Calculated properties

Q: What does DFT (PBEsol) give for Ga$_{6}$AlP$_{3}$As$_{4}$ in No. 160 (+1% biaxial strain in the (0001) plane)?
A: The average volume per atom is 21.9 Å³/atom.

Q: What does MACE-MPA-0 (machine-learned potential) give for Na2Hf3Cl8 in R3m?
A: The average volume per atom is 23.9 Å³/atom.

In the lab, LiAlO2 (P41212) shows a volume of 10.52 Å³/atom (diffraction).
Task: estimate the rigid-ion Morse (force field) result for alpha-LiAlO$_{2}$ in No. 166.
Answer: average volume per atom 7.9 Å³/atom

Q: What does SevenNet-l3i5 (machine-learned potential) give for ordered Hf$_{0.5}$Ti$_{0.5}$O$_{2}$ in No. 11?
A: The average volume per atom is 11.0 Å³/atom.

Task: estimate the SCAN result for TaNb$_{2}$VN$_{4}$ in No. 160 (at 1.5 GPa).
Answer: average volume per atom 10.3 Å³/atom

Experimentally, unstrained BaSnO3 (Pm-3m) has a volume of 13.87 Å³/atom (diffraction).
Q: What does CHGNet 0.3.0 (machine-learned potential) give for cubic BaSnO$_{3}$ in No. 221 (-0.5% uniaxial strain along [111])?
A: The average volume per atom is 14.7 Å³/atom.

Q: What does MACE-MPA-0+D3(BJ) (machine-learned potential) give for LaYO3 in P3m1 (+4.5% biaxial strain in the (10-10) plane)?
A: The average volume per atom is 15.5 Å³/atom.

Task: estimate the r2SCAN meta-GGA result for ScCu$_{3}$Se$_{3}$ in No. 148 (+1.5% biaxial strain in the (0001) plane).
Answer: average volume per atom 18.9 Å³/atom

Measurements on unstrained BaTiO3 (Pm-3m) find a volume of 12.86 Å³/atom (diffraction).
Q: What does revPBE give for cubic BaTiO$_{3}$ (-1.6% biaxial strain in the (001) plane)?
A: The average volume per atom is 13.0 Å³/atom.

Experiment gives Ru (P63/mmc) a volume of 13.55 Å³/atom (diffraction).
Q: What does PET-OMat-S (machine-learned potential) give for Ru in No. 225?
A: The average volume per atom is 13.8 Å³/atom.

Task: estimate the r2SCAN meta-GGA result for K$_{5}$F$_{3}$Cl$_{2}$ in No. 166 (at 3 GPa).
Answer: average volume per atom 21.1 Å³/atom

Q: What does PET-OMAD-S (machine-learned potential) give for Na$_{2}$HgCl$_{3}$ in No. 164?
A: The average volume per atom is 23.6 Å³/atom.

Task: estimate the DFT (PBEsol) result for ordered Mg$_{0.5}$Zn$_{0.5}$O in No. 156 (+1% uniaxial strain along [0001]).
Answer: average volume per atom 11.9 Å³/atom

Measurements on unstrained Rb2PdI6 (Fm-3m) find a volume of 38.87 Å³/atom (diffraction).
Task: estimate the DFT (PBEsol) result for vacancy-ordered double perovskite Rb2PdI6 ([111] axis strained uniaxially by -1.5%).
Answer: average volume per atom 37.2 Å³/atom

When SnO2 (P42/mnm) is measured, the volume is 11.92 Å³/atom (diffraction).
Q: What does MACE-MPA-0 (machine-learned potential) give for anatase-type SnO$_{2}$?
A: The average volume per atom is 14.1 Å³/atom.

Task: estimate the DFT (PBE) result for GaAlSbBi in No. 25.
Answer: average volume per atom 31.8 Å³/atom

Task: estimate the MEAM (force field) result for MnCo$_{3}$ in No. 166 (-1.5% biaxial strain in the (0001) plane).
Answer: average volume per atom 11.0 Å³/atom

Experiment gives NaCsSe (P4/nmm) a volume of 33.56 Å³/atom (diffraction).
Q: What does PET-MAD-S 1.6 (machine-learned potential) give for NaCsSe in No. 129?
A: The average volume per atom is 38.4 Å³/atom.

Experiment gives Ge (Fd-3m) a volume of 22.63 Å³/atom (diffraction).
Q: What does DFT (PBE) give for diamond-cubic Ge in No. 227?
A: The average volume per atom is 24.0 Å³/atom.

Q: What does SevenNet-0 (machine-learned potential) give for Si$_{3}$CO$_{8}$ in No. 5?
A: The average volume per atom is 12.4 Å³/atom.

Q: What does r²SCAN+rVV10 give for Mo$_{4}$IrPt$_{2}$Ag in No. 25 (+1.5% biaxial strain in the (001) plane)?
A: The average volume per atom is 15.5 Å³/atom.

Task: estimate the DFT (PBEsol) result for InGaSe$_{3}$ in No. 155.
Answer: average volume per atom 23.4 Å³/atom

Task: estimate the DFT (PBE) result for AgNiF4 in Cmmm.
Answer: average volume per atom 13.6 Å³/atom

Task: estimate the DFT (PBEsol) result for SnSSe in No. 9 (+1.6% uniaxial strain along [010]).
Answer: average volume per atom 29.2 Å³/atom